First-principles data

MACE-MPA-0 (machine-learned potential) run on Ni3La7 [P6_3mc], biaxially strained by -1% in the (10-10) plane finished: volume per atom = 28.3 A^3/atom [experimental value: unstrained Ni3La7 (P63mc): volume = 28.83 Å³/atom (diffraction)]
DFT (PBE) run on CuLu3S3Te2 [P-62m] finished: volume per atom = 36.4 A^3/atom
PET-OMAD-S (machine-learned potential) run on Ag2Ge2O3 [R-3m], under 6 GPa pressure finished: volume per atom = 13.3 A^3/atom
DFT (PBE) run on ScLuO3 [P2/m] finished: volume per atom = 12.0 A^3/atom
r2SCAN meta-GGA run on Cd2Zn2S3Se [P3m1] finished: volume per atom = 23.0 A^3/atom
DFT (PBEsol) run on Ag3Eu [Fm-3m] finished: volume per atom = 20.9 A^3/atom
DFT (PBE) run on InN [F-43m] finished: volume per atom = 16.0 A^3/atom [experimental value: InN (P63mc): volume = 15.39 Å³/atom (diffraction)]
DFT (PBEsol) run on MoGe2 [Pnma], biaxially strained by +3% in the (001) plane finished: volume per atom = 16.2 A^3/atom [experimental value: unstrained MoGe2 (Pnma): volume = 15.65 Å³/atom (diffraction)]
DFT (PBEsol) run on HfTiGe2O8 [I-4] finished: volume per atom = 9.8 A^3/atom
DFT (PBEsol) run on Fe2Co3Pt [Cmmm], -3% uniaxial strain along [001] finished: volume per atom = 11.6 A^3/atom
PW91 run on WP [Fm-3m] finished: volume per atom = 15.4 A^3/atom [experimental value: WP (Pnma): volume = 14.39 Å³/atom (diffraction)]
r2SCAN meta-GGA run on CdPbSe2 [R-3m], under 1 GPa pressure finished: volume per atom = 25.7 A^3/atom
PET-MAD-S 1.6 (machine-learned potential) run on Hg4Se3Te [Pmm2] finished: volume per atom = 31.2 A^3/atom
DFT-LDA run on Sn4SSe3 [P4/mmm] finished: volume per atom = 25.1 A^3/atom
DFT (PBEsol) run on InGaN2 [P3m1], -1% biaxial strain in the (10-10) plane finished: volume per atom = 13.2 A^3/atom
SevenNet-l3i5 (machine-learned potential) run on monoclinic NiP2 [C2/c] finished: volume per atom = 14.8 A^3/atom [experimental value: volume = 14.59 Å³/atom (diffraction)]
DFT (PBEsol) run on W2TaAg [Cmm2] finished: volume per atom = 16.4 A^3/atom
DFT (PBEsol) run on MoTi3Si3Ge [Pm], biaxially strained by +1% in the (001) plane finished: volume per atom = 14.8 A^3/atom
DFT (PBEsol) run on SbTiO3 [Pm-3m], under 4 GPa pressure finished: volume per atom = 11.6 A^3/atom
r2SCAN meta-GGA run on K3Bi [Fm-3m], at 2 GPa finished: volume per atom = 35.4 A^3/atom [experimental value: K3Bi (P63/mmc) at ambient pressure: volume = 45.17 Å³/atom (diffraction)]
DFT (PBEsol) run on NbMoO5 [I4mm] finished: volume per atom = 18.1 A^3/atom
PET-OMat-S (machine-learned potential) run on CuNiY2Mg [Cmmm] finished: volume per atom = 21.0 A^3/atom
SevenNet-0 (machine-learned potential) run on PtNiSr [Imma] finished: volume per atom = 18.8 A^3/atom
r2SCAN+rVV10 run on Sn2Ge2SSe3 [Pm], under 4.5 GPa pressure finished: volume per atom = 22.3 A^3/atom
DFT (PBEsol) run on PbSrTl2I6 [C2/m], biaxially strained by -1.5% in the (001) plane finished: volume per atom = 39.9 A^3/atom
MACE-MPA-0+D3(BJ) (machine-learned potential) run on Sc4Al3N7 [R-3m], -2% biaxial strain in the (0001) plane finished: volume per atom = 9.6 A^3/atom
DFT (PBE) run on Cu [Fm-3m] finished: volume per atom = 12.0 A^3/atom [experimental value: volume = 11.81 Å³/atom (diffraction)]
DFT (PBE) run on TiSiC2 [P-4m2] finished: volume per atom = 11.8 A^3/atom
PET-OMat-S+D3(BJ) (machine-learned potential) run on MoSTe [Cm], under uniaxial strain of +4.5% in the [001] direction finished: volume per atom = 21.6 A^3/atom
DFT (PBEsol) run on Al4NPAs2 [Cm], biaxially strained by +3% in the (001) plane finished: volume per atom = 19.1 A^3/atom
DFT (PBE) run on Al3GaIn2N6 [P3m1], under 2.5 GPa pressure finished: volume per atom = 12.4 A^3/atom
DFT (PBEsol) run on Bi2RuAlO6 [R-3] finished: volume per atom = 11.5 A^3/atom